Crystal	Symmetry	System	measured	Functional	Remark	Highest phonon wavenumber at q = 0 (without LO–TO splitting) [cm⁻¹]
CsCl-type CsAu	-	uniaxial [001] strain of +2.4%, laterally clamped	-	PBE	without LO-TO splitting	44
cubic CaTiO3	Pm-3m	-	-	PBEsol	without LO-TO splitting	586
LiRuN	P63mc	+0.8% biaxial strain in the (0001) plane	-	SevenNet-0 (machine-learned potential)	without LO-TO splitting	409
HgAg₃	Pm3̄m	-	-	PET-OMAD-S (machine-learned potential)	without LO-TO splitting	154
CuAsTe₂	R3̄m	-	-	SevenNet-0 (machine-learned potential)	without LO-TO splitting	148
CuPt-ordered Ga2PAs	R3m	-	-	GFN1-xTB (tight binding)	without LO-TO splitting	303
Mg3GeO4	Cmmm	-	-	PBE+D3(BJ)	without LO-TO splitting	548
NiBi₂SnO₆	Cm	-	-	MACE-MPA-0 (machine-learned potential)	not the ground state; without LO-TO splitting	631
1T-TiSe₂	-	(0001)-plane biaxial strain: +0.75%	-	PBE+D3(BJ)	without LO-TO splitting	308
rock-salt ScN	Fm-3m	+1.5% uniaxial strain along [001], other dimensions held	ScN (Fm-3m): highest zone-centre phonon = 340.7 cm⁻¹ (film, spectroscopic ellipsometry)	PBEsol	without LO-TO splitting	306
RuV4TaO12	Cmmm	-	-	PET-OMat-S (machine-learned potential)	without LO-TO splitting	832
VSe₂	-	2D sheet, +1.6% in-plane biaxial strain	-	SevenNet-0 (machine-learned potential)	not the ground state; without LO-TO splitting	251
TiSi4C5	R3m	-	-	SevenNet-l3i5 (machine-learned potential)	without LO-TO splitting	830
LiGe₃P₃	Pmc2₁	-	-	SevenNet-l3i5 (machine-learned potential)	without LO-TO splitting	366
Hg₃Zn₃SSe₅	P3m1	-	-	Stillinger-Weber (force field)	without LO-TO splitting	417
PdPtNi	P3m1	-	-	MACE-MPA-0 (machine-learned potential)	without LO-TO splitting	235